First-principles data

According to WC, hafnium germanate (HfGeO4) in Cmmm, no. 65 has a calculated band gap of 1.39 eV.
At the PBE0@PBE level, α-gallium arsenate ((11-20)-plane biaxial strain: +3%) shows a calculated band gap of 5.56 eV.
At the LDA+U level, dolomite CaMgC2O6 shows a calculated band gap of 4.93 eV.
According to HSE06@PBE, Mg3Y2Bi4 in P-43m, no. 215 has a calculated band gap of 1.41 eV.
At the PBE+D3(BJ) level, Sn2GeSi in P-4m2, no. 115 ((001)-plane biaxial strain: -1%) shows a calculated band gap of 0.00 eV.
According to GGA-PBE, Ta4NiAl11 in C222 (-1% biaxial strain in the (001) plane) has a calculated band gap of 0.00 eV.
According to PBE+rVV10L, Ti2NbVO8 in Immm, no. 71 ((010)-plane biaxial strain: -1.6%) has a calculated band gap of 0.00 eV.
According to GGA-PBE, B2 ruthenium aluminide in Pm-3m, no. 221 ((111) plane strained biaxially by +1%, remaining dimensions unchanged) has a calculated band gap of 0.00 eV. In the lab, unstrained RuAl (Pm-3m) shows a band gap of 0 eV (metallic, no gap).
At the GGA-PBE level, Mg4Zn4S5Se3 in R3m, no. 160 shows a calculated band gap of 1.80 eV.
At the HSEsol level, WMoS4 in P-6m2 shows a calculated band gap of 1.34 eV. Experiment gives WMoS4 (alloy, P63/mmc) a band gap of 1.4 eV (photoluminescence at ambient conditions).
At the GGA-PBE level, CdZnS2 in P-4m2, no. 115 (uniaxial [100] strain of -4.5%) shows a calculated band gap of 1.21 eV.
According to HSE06@PBE, CaPbZr2O6 in Pmm2 has a calculated band gap of 4.65 eV.